PbZn2CdSSe3 (Pmm2, #25) | HSE06 | ΔEf: -0.65 eV per atom
ZnSnF6 (R-3) | WC | average volume per atom: 13.1 Å3/atom; vs measured: volume 13.55 Å³/atom (diffraction)
RhPCl2, tellurium incorporated on the phosphorus sublattice (Te(P)) in a sheet, 1-in-9 replacement | r2SCAN | calculated largest energy gap near the Fermi level: 1.047 eV | calculated E_LUMO − E_HOMO: 0.407 eV
Ba2Au4Sn3Sb (C222, #21), cesium incorporated on the barium sublattice (Cs(Ba)), 1-in-6 replacement | r2SCAN | DOS within ~0.4 eV of EF: 0.449 states/eV per atom
L12 Ni3Fe (Pm-3m, #221), indium incorporated on the nickel sublattice (In(Ni)), with 8.33% indium | PBEsol | DOS within ~0.4 eV of EF: 0.973 states/eV per atom | spin polarization near the Fermi level: -61.83 % | cell spin magnetic moment: 17.93 μB | maximum spin magnetic moment on a single atom: 2.853 μB
Au14AgAl (P4/mmm, #123), neutral aluminum-on-gold antisite defect (Al(Au)) (site 3 of 5), relative to the pure elements, supercell of 32 atoms | HSE06 (remark: doubtful: it includes the strain energy of another functional's geometry) | ΔEf: -0.82 eV
Cu2ZnSiS3Te(010) surface (Cm, #8), film thickness 7.5 Å | PBEsol | surface energy γ: 0.48 J/m²
HfSn2SiO8 (Immm) | PBEsol | static relative permittivity: 25.1
Sc2Ni12P7 (P-6), Hf substituting for Sc (15-fold site), 1 in 4 | PET-OMat-S (machine-learned potential) | ΔE_sub: 0.51 eV
KNCO(11-20) surface (R3m, #160), film thickness 10.4 Å | HSE06 | calculated VBM–CBM gap: 5.46 eV
ZrBr2I2 (P-1, #2), neutral bromine vacancy (V(Br)), calculated in a cell of 30 atoms | vdW-DF2 | cell spin magnetic moment: 1 μB | maximum spin magnetic moment on a single atom: 0.335 μB
NbMo5 (C2/m, #12), neutral molybdenum-on-niobium antisite defect (Mo(Nb)), calculated in a cell of 36 atoms | PBEsol | DOS within ~0.4 eV of EF: 0.585 states/eV per atom